Computed values

| Formula | Symmetry | Case | Theory | Volume [Å3/atom] | experiment |
|---|---|---|---|---|---|
| GeSi3C6 | R3m | at 1.5 GPa | GFN1-xTB (tight binding) | 10.5 | - |
| GeHf2N4 | #11 | - | PET-OMat-S (machine-learned potential) | 14.9 | - |
| VC | P63/mmc | - | rev-vdW-DF2 | 10.5 | VC (Fm-3m): volume 9.14 Å³/atom (diffraction) |
| C8Nb7Ta | #10 | - | GGA-PBEsol | 11.0 | - |